Computed values

## Cs₂TlVO₄ (cesium thallium vanadium oxide) (space group P2₁/m)
PBE+U results
magnetic moment: 0.00 μB per atom

## ilmenite-type TiMnO₃
GGA-PBE results
remark: not the ground state; doubtful
largest spin moment on one atom: 4.355 μB
experiment: ordered moment 4.529 μB (for Mn, 5 K, neutron powder diffraction)

## SnBi₂Te₄ (tin bismuth telluride) (space group I-4m2)
GFN1-xTB (tight binding) results
volume: 30.3 Å³ per atom

## post-perovskite Ga₂O₃
r²SCAN results
remark: doubtful: it includes the strain energy of another functional's geometry
formation energy: -1.83 eV per atom
experiment: Ga2O3 (C2/m): formation enthalpy -1089 kJ/mol (298 K, Kubaschewski thermochemical tables)

## CuZn2GaS4 (space group I-42m), -1.5% uniaxial strain along [001]
GGA-PBEsol results
remark: doubtful
static dielectric constant: 9.8

## TaWSSe₃ (space group P3m1), (0001)-plane biaxial strain: +1.5%
PBE+D3(BJ) results
strain normal to the (0001) plane: -0.415 %

## Sr₂HfZrO₆ (strontium hafnium zirconium oxide) (space group P4/mbm)
HSE06@PBE results
calculated band gap: 5.64 eV

## CaSrO₄ (calcium strontium oxide) (space group I422)
GGA-PBE results
formation energy: -1.76 eV per atom

## wurtzite SnC, (0001)-plane biaxial strain: +0.75%
GGA-PBE results
volume: 16.6 Å³ per atom

## La₂Cr₂In intermetallic (space group Pbam)
GGA-PBE results
largest spin moment on one atom: 2.670 μB

## Cr2FeRuN (space group P4/mmm)
GGA-PBE results
formation energy: -0.07 eV per atom

## Ga₅AlP₂As₄ (space group R3)
GGA-PBEsol results
volume: 21.8 Å³ per atom

## Ta₂WC₃ (tantalum tungsten carbide) (space group C2/m), at 15 GPa
GGA-PBEsol results
volume: 10.3 Å³ per atom

## ScAl₅N₆ (scandium aluminum nitride) (space group R3)
SevenNet-l3i5 (machine-learned potential) results
formation energy: -1.46 eV per atom

## Zn₅Se₄Te (space group I-4m2)
LDA results
formation energy: -0.49 eV per atom

## YSc2AlN4 (space group Cccm)
r²SCAN results
remark: doubtful: it includes the strain energy of another functional's geometry
formation energy: -1.77 eV per atom

## NbMoN2 (space group P-3m1)
PET-OMAD-S (machine-learned potential) results
formation energy: -0.89 eV per atom

## PI₃ (space group R-3), at 2 GPa
r²SCAN+D3(BJ) results
volume: 33.7 Å³ per atom

## YSc2In2N5 (space group Immm)
GGA-PBE results
remark: doubtful
electron effective mass: 0.62 electron masses

## GdGa2AlO6 (space group Cm), on the lattice of InGa2AlO6
GGA-PBE results
remark: doubtful
hole mass (harmonic mean over directions): 1.429 m_e

## AgMnCu₂F₇ (silver manganese copper fluoride) (space group C2/m)
r²SCAN results
magnetic moment: 0.57 μB per atom

## PdWS₂Se₂ (space group P2/m)
rev-vdW-DF2 results
density of states within about 0.2 eV of the Fermi level: 0.581 states/eV per atom

## NbNiSi (space group P4222)
r²SCAN results
remark: doubtful: it includes the strain energy of another functional's geometry
formation energy: -0.06 eV per atom

## Li₂MgTa₂O₇ (lithium magnesium tantalum oxide) (space group I4/mmm)
MACE-MPA-0+D3(BJ) (machine-learned potential) results
volume: 11.8 Å³ per atom